DFT results

spinel cobalt(II,III) oxide / RPBE / Co spin magnetic moment m_s: 2.19 μ_B; vs experiment: ordered moment = 3.26 μB (spinel, powder, for Co, 4.2 K, neutron diffraction)